{"compound": "GeBiSbS4", "space_group": "I-4m2", "method": "PBEsol", "energy of formation [eV per atom]": -0.2}
{"compound": "ScInN2", "space_group": "R-3m", "method": "MACE-MPA-0 (machine-learned potential)", "lowest optical phonon at the zone centre (negative if imaginary) [cm⁻¹]": 87.82}
{"compound": "rutile zinc(II) fluoride", "space_group": "P42/mnm", "method": "PBE", "static permittivity": 8}
{"compound": "orthorhombic YScGaN3", "space_group": "Imm2", "method": "LDA", "lowest optical phonon at the zone centre (negative if imaginary) [cm⁻¹]": -173.0, "mean electronic relative permittivity": 9.961, "long-wavelength refractive index (mean over directions)": 3.156}
{"compound": "Chevrel-phase NaMo6Se8", "system": "(10-10)-plane biaxial strain: +2%", "method": "PBEsol", "lattice constant c [Å]": 11.96, "density [g/cm³]": 6.615, "mean distance to the nearest neighbour [Å]": 2.550, "shortest distance from Se to its first shell of neighbours [Å]": 2.494, "longest distance from Se to its first shell of neighbours [Å]": 2.859, "strain normal to the (10-10) plane [%]": -2.227, "lab value": "unstrained NaMo6Se8 (R-3): a = 9.572, c = 11.716 Å (300 K, diffraction)"}
{"compound": "InAlO3", "space_group": "R32", "method": "LDA", "energy of formation [eV per atom]": -2.6}
{"compound": "GeSiO4", "space_group": "Cmmm", "method": "PBE", "theoretical smallest direct gap [eV]": 2.696}
{"compound": "cubic LiCaBi", "space_group": "F-43m", "method": "PBEsol", "theoretical band gap [eV]": 1.6}
{"compound": "Dion–Jacobson rubidium lanthanum tantalate", "method": "PBEsol", "volume [Å³ per atom]": 15}
{"compound": "orthorhombic YNbSi2", "space_group": "Pmc21", "method": "revPBE", "density of states within about 0.2 eV of the Fermi level [states/eV per atom]": 0.286}
{"compound": "TcO2", "space_group": "I41/amd", "method": "optB86b-vdW", "volume [Å³ per atom]": 12}
{"compound": "Mg3ZnO4", "space_group": "Pmm2", "system": "+1.5% biaxial strain in the (010) plane", "method": "PBEsol", "volume [Å³ per atom]": 11}
{"compound": "monoclinic Pt2Ni6GeSi7", "space_group": "Pm", "system": "at 5 GPa", "method": "PBE", "volume [Å³ per atom]": 13}
{"compound": "BAl5As6", "space_group": "Pmm2", "method": "HSE06@PBE", "theoretical band gap [eV]": 1.6}
{"compound": "tetragonal Lu2ScAlO6", "space_group": "P4/mmm", "method": "HSE06", "theoretical band gap [eV]": 4.1}
{"compound": "Cu3Au-type NaPb3", "method": "PET-MAD-S 1.6 (machine-learned potential)", "bulk modulus [GPa]": 33}
{"compound": "Mo2S3Se", "space_group": "P3m1", "method": "PBE0@PBE", "theoretical band gap [eV]": 1.8, "lab value": "Mo2S3Se (alloy, P63/mmc): optical gap = 1.79 eV (1 layer, photoluminescence)"}
{"compound": "monoclinic LaLuTa2O8", "space_group": "C2", "system": "(001) plane strained biaxially by +2%, remaining dimensions unchanged", "method": "PET-OMat-S+D3(BJ) (machine-learned potential)", "energy relative to the unstrained cell [meV/atom]": 9.633, "mean in-plane stress, positive in tension [GPa]": 5.624}
{"compound": "PtSn4", "space_group": "Ccce", "system": "+1% biaxial strain in the (001) plane", "method": "revPBE", "volume [Å³ per atom]": 26, "lab value": "unstrained PtSn4 (Ccce): volume = 23.39 Å³/atom (diffraction)"}
{"compound": "FeGe2", "space_group": "Fmmm", "system": "+4.5% shear strain between [100] and [001]", "method": "PBEsol", "remark": "doubtful", "energy relative to the unstrained cell [meV/atom]": 6.353}
{"compound": "tungsten(IV) telluride (WTe2)", "system": "freestanding sheet", "method": "r2SCAN", "electron affinity [eV]": 3.8}
{"compound": "RuPtNi2Si4", "space_group": "Pm", "method": "LDA", "density of states within about 0.2 eV of the Fermi level [states/eV per atom]": 0.357}
{"compound": "WTiO4", "space_group": "Pmmm", "system": "-1.5% biaxial strain in the (100) plane", "method": "PBEsol", "density of states within about 0.4 eV of the Fermi level [states/eV per atom]": 0.478, "energy relative to the unstrained cell [meV/atom]": 6.649, "mean in-plane stress, positive in tension [GPa]": -6.205}
{"compound": "rhombohedral Ta2CrC2", "space_group": "R-3m", "system": "opposite spins on successive (11-20) layers", "method": "PBEsol", "density of states within about 0.4 eV of the Fermi level [states/eV per atom]": 0.616, "largest spin moment on one atom [μB]": 1.389, "energy relative to the ferromagnetic start [meV per Cr atom]": 52.95}